First-principles data

Within r²SCAN, Tl2Ag2ThSe4 (thallium silver thorium selenide) (space group No. 12) is found to have a total magnetic moment per atom of 0.00 Bohr magnetons per atom.
fcc Au (331) was studied in r²SCAN, where its work function Φ equals 4.98 eV. In experiments on Au (Fm-3m), the work function is 5.28 eV (contact potential difference).
Within r²SCAN, the Ta-Mn-Pt compound TaMn2Pt9 (space group No. 123) is found to have a theoretical electronic band gap of 0.00 eV.
KLiCdO2 (space group C2/m) was studied in r²SCAN, where its G equals 15 GPa and its E equals 42 GPa.
the Sc-Co compound Sc3Co2 (space group No. 148) was studied in r²SCAN, where its E_f equals -0.12 eV per atom.
TaBO4 (space group No. 141) was studied in derived from the RPA on formation and cohesion (on r2SCAN's orbitals), where its formation energy per oxygen atom in the random phase approximation equals -4.35 eV.
YCo2GaC (yttrium cobalt gallium carbide) (space group No. 63) was studied in GGA-PBEsol, where its theoretical electronic band gap equals 0.00 eV.
Within HSE06, Hg2Cd2ZnTe5 (mercury cadmium zinc telluride) (space group No. 119) is found to have a theoretical direct band gap of 0.88 eV.
Within r²SCAN, scheelite-type ScVO4 (space group No. 88) is found to have a bulk modulus K of 174 GPa. Experimentally, ScVO4 (zircon, I41/amd) has a bulk modulus of 178 GPa (300 K, high-pressure powder XRD).
Within GGA-PBEsol, the Ti-V-In compound Ti2VIn (space group No. 123) is found to have an E_f of -0.14 eV per atom.
The (110) surface of Sc6MgNi2 (space group Immm) (no spin) was studied in r²SCAN, where its surface formation energy equals 1.17 J/m^2.
K2MnV2O7 (potassium manganese vanadium oxide) (space group No. 113) was studied in r2SCAN+U, where its theoretical direct band gap equals 2.46 eV.
La2MoO6 (space group P212121) was studied in HSE06, where its theoretical electronic band gap equals 3.90 eV. In experiments on La2MoO6 (I-42m), the band gap is 3.65 eV (powder, absorption edge from reflection spectrum).
The (210) surface of Ca3SbP (space group Pm-3m) was studied in r2SCAN+rVV10 (remark: perhaps lowered by a distortion), where its surface formation energy equals 0.62 J/m^2.
Al4SnO7 (aluminum tin oxide) (space group No. 31) was studied in DD-r2SCANH with spin-orbit coupling, where its DD-r²SCANH Eg(min. direct) − Eg(fundamental) equals 0.40 eV.
AgMgF3 (space group R-3c) was studied in AFQMC on cohesion (against r2SCAN), where its AFQMC correction to the cohesive energy equals -0.03 eV per atom.